Simulation summary

MoTe₄Zr, isolated sheet by HSE => work function φ 5.0 eV
GeSb in Fm3̄m, no. 225, at the lattice parameters of SnSb by PET-OMat-S (machine-learned potential) => bulk elastic modulus 24 GPa
AuPt in R3̄m, no. 166 by optB88-vdW => density of states N(E) averaged over approximately EF ± 0.2 eV 0.599 states/eV per atom, average electron speed at the Fermi level 6.276 10⁵ m/s
Mg2Cd2CaZnO6 in Cm by GGA-PBEsol => CBM effective mass 0.25 m₀
H₅K₃Zn in I4/mcm, no. 140, (001) in-plane biaxial strain of +1.5% by GGA-PBEsol => cell length a 7.458 Å, cell parameter along the c axis 10.89 Å, density 2.059 g/cm3, mean nearest-neighbour (NN) spacing 2.119 Å, shortest bond length from H to its first coordination sphere 1.644 Å, maximum first-shell bond length around hydrogen 2.740 Å; vs experiment: unstrained H5K3Zn (I4/mcm): a = 7.582, c = 11.167 Å (diffraction)
Cs2PbZnBr6 in P4/mmm, at 1.5 GPa by GGA-PBE => calculated bandgap energy 0.8 eV
Sc2TaNbO8 in Pnc2 by MACE-MPA-0 (machine-learned potential) => formation energy per atom -3.2 eV atom⁻¹
half-Heusler TiCoSb in F-43m, +1.2% biaxial strain in the (111) plane by GGA-PBE (remark: without LO-TO splitting) => highest-frequency Γ mode without LO–TO splitting 250 cm⁻¹; vs experiment: unstrained TiCoSb (half-Heusler, F-43m): highest zone-centre phonon = 264 cm⁻¹ (300 K, Raman spectroscopy)
CaO₂Zn in R3̄m, no. 166 by GGA-PBE => hole effective mass (harmonic mean over directions) 0.830 m₀
CsCl-type AuLi by rVV10 (remark: without LO-TO splitting) => highest-frequency Γ mode without LO–TO splitting 306 cm⁻¹
ClPZr in P3m1, no. 156, under biaxial strain of +1.6% in the (0001) plane, other dimensions fixed by GW (G₀W₀@PBE) => calculated minimum vertical band gap 2.677 eV
Hg2ClI in I4mm, +3% uniaxial strain along [110], other dimensions held by r2SCAN+D3(BJ) => mean nearest-neighbour (NN) spacing 2.563 Å, shortest bond length from I to its first coordination sphere 2.721 Å, maximum first-shell bond length around iodine 2.721 Å
SrZr3O6 in P4/mmm by MACE-MPA-0 (machine-learned potential) (remark: without LO-TO splitting) => highest-frequency Γ mode without LO–TO splitting 743 cm⁻¹
CsCl-type CoFe, pressurized to 12 GPa by DFT-LDA => density of states N(E) averaged over approximately EF ± 0.2 eV 0.933 states/eV per atom, spin polarization near the Fermi level -63.14 %, largest on-site spin moment 2.488 Bohr magnetons; vs experiment: CoFe (ordered CsCl type, Pm-3m) at ambient pressure: ordered moment = 3.05 μB (for Fe, approximate)
C₂N₅Ti₆V in R3m, no. 160 by LAK => cell volume per atom 10 Å3/atom
LiInO2 in R-3m by mBJ => calculated minimum vertical band gap 4.396 eV
FeGeRh in P6̄2m, no. 189 by SevenNet-l3i5 (machine-learned potential) => elastic constant C44 58.48 GPa, Poisson's ratio νH in the Hill approximation 0.389, polycrystalline P-wave velocity 5.097 km/s, speed of sound (shear waves, polycrystal) 2.169 km/s, θD from the mean sound velocity 299.6 K
Hf₂N₅NbTi₂ in R3m, no. 160 by GGA-PBE => cell length a 3.115 Å, cell parameter along the c axis 38.14 Å, density 9.566 g/cm3, mean nearest-neighbour (NN) spacing 2.190 Å, shortest bond length from Hf to its first coordination sphere 2.209 Å, maximum first-shell bond length around hafnium 2.252 Å
Ti6AlN7 in C2/m by SevenNet-0 (machine-learned potential) => arithmetic mean of the Voigt and Reuss shear moduli 145.2 GPa, Hill-averaged Young's modulus 374.1 GPa, Poisson's ratio νH in the Hill approximation 0.288, polycrystalline P-wave velocity 9.751 km/s, speed of sound (shear waves, polycrystal) 5.320 km/s, θD from the mean sound velocity 833.2 K
GeSi₂ in I4̄m2, no. 119 by GFN1-xTB (tight binding) => cell volume per atom 23 Å3/atom
TiMo5 in P4/mmm, +2% uniaxial strain along [100] by GGA-PBEsol (remark: doubtful: the k-mesh, or the interpolation on it, may be too coarse) => density of states N(E) averaged over approximately EF ± 0.2 eV 0.557 states/eV per atom
alpha-quartz SiO2 in P3221 by GGA-PBEsol => arithmetic mean of the Voigt and Reuss shear moduli 39.49 GPa, Hill-averaged Young's modulus 82.02 GPa, elastic constant C11 75.01 GPa, elastic constant C12 2.96 GPa, elastic constant C13 5.82 GPa; vs experiment: shear modulus = 45 GPa (quartz, isotropic polycrystalline average), Young's modulus = 76 GPa (quartz, single crystal, whisker, along whisker axis), C11 = 86.7 GPa (quartz, single crystal, 293 K), C12 = 6.9 GPa (α-quartz, single crystal), C13 = 11.66 GPa (α-quartz, single crystal, 298 K, isothermal, constant field)
Pb2GeSiO8 in I-4, on the lattice of Sn2GeSiO8 by r²SCAN => calculated bandgap energy 1.1 eV
Gd₂MgO₆Pt in P2₁/c, no. 14 by PBE+U => net magnetization 1.4 Bohr magnetons per atom